Simulation summary

* MgHgSe₂ [R3m]: PBEsol volume per atom 27 Å3/atom
* BN [F-43m], at a pressure of 1.5 GPa: r2SCAN+D3(BJ) (remark: without LO-TO splitting) maximum zone-center phonon frequency (no LO-TO splitting) 1057 cm-1 [measured: BN (zinc blende (cubic), F-43m) at ambient pressure: highest zone-centre phonon 1056 cm⁻¹ (Raman scattering)]